Computed values

Formula, Space group, Method, Remark, ΘD (elastic) [K], measured
GaAl2P2As, Cm, MACE-MPA-0 (machine-learned potential), -, 420.8, -
SnSeS, Imma, PET-MAD-S 1.6 (machine-learned potential), -, 251.5, -
LaLu3N4 (lanthanum lutetium nitride), Pm-3m, PET-OMat-S+D3(BJ) (machine-learned potential), -, 455.9, -
Ag3NbTe3S, R3m, PET-OMAD-S (machine-learned potential), -, 156.9, -
ScAlN2 (scandium aluminum nitride), P4/mmm, r²SCAN, -, 1015, -
MgCd3Zn4O8 (magnesium cadmium zinc oxide), P3m1, MACE-MPA-0+D3(BJ) (machine-learned potential), -, 304.3, -
Ru-Ga-Al compound Ru2GaAl, P4/mmm, GGA-PBEsol, -, 484.6, -
ZrIn2N3 (zirconium indium nitride), Immm, MACE-MPA-0 (machine-learned potential), -, 336.6, -
TiTaGe2Si2, F222, GGA-PBEsol, -, 505.4, -
Sn2Pt2S3Se3Te2, Pm, MACE-MPA-0 (machine-learned potential), doubtful: it relaxed to a cell whose proportions differ from the given one's by over 8%, 142.8, -
Ag-Mg-Zn compound Ag2Mg3Zn, P6_3/mmc, GGA-PBEsol, -, 269.7, -
Ba2ZrTiO6 (barium zirconium titanium oxide), Fm-3m, rigid-ion Morse (force field), -, 527.1, -
Ta-Fe compound Ta3Fe, Fm-3m, GGA-PBEsol, -, 293.0, -
Ga4PAs2Sb, Cm, PET-OMat-S (machine-learned potential), -, 310.6, -
ScTaN2O, Cmmm, GGA-PBE, -, 347.8, -
Sr3ZrTiRuO9, P3m1, MACE-MPA-0 (machine-learned potential), -, 520.0, -
CsKS3 (cesium potassium sulfide), Cmc2_1, SevenNet-l3i5 (machine-learned potential), -, 146.4, -
Ga3AlAs3Sb, Cm, MACE-MPA-0 (machine-learned potential), -, 277.8, -
Mn-Fe compound Mn3Fe, Pm-3m, DFT-LDA, -, 649.5, -
GaAl3As2Sb2, Pm, SevenNet-0 (machine-learned potential), -, 249.6, -
CsRbSBr3I3, R3m, PET-MAD-S 1.6 (machine-learned potential), -, 114.8, -
Ta3Nb2VN6 (tantalum niobium vanadium nitride), P-6, PET-OMat-S (machine-learned potential), -, 563.1, -
NbFeCoSi (niobium iron cobalt silicide), F-43m, GGA-PBEsol, -, 456.2, -
Al2InF9 (aluminum indium fluoride), P-3m1, PET-MAD-S 1.6 (machine-learned potential), -, 567.1, -
In2GaPAs2, Imm2, GGA-PBEsol, doubtful, 276.7, -
MgSiO3, R3c, GGA-PBEsol, -, 996.2, "MgSiO3 (Pbca): Debye temperature 732 K (single crystal, from elastic constants, mean sound speed from measured single-crystal elastic constants)"
Ag-Pd compound AgPd3, Pm-3m, GGA-PBE, -, 260.0, -
InSb2Ga6Al3P12, C2, PET-OMAD-S (machine-learned potential), -, 315.7, -
Mg3ZnS2O2, Cmmm, GGA-PBEsol, -, 580.3, -
K2AuAs (potassium gold arsenide), Cmcm, GGA-PBEsol, -, 160.2, -
HfMoN2, P-6m2, GGA-PBEsol, -, 508.6, -
SnPb2GeSe2S2, Pm, SevenNet-0 (machine-learned potential), -, 150.4, -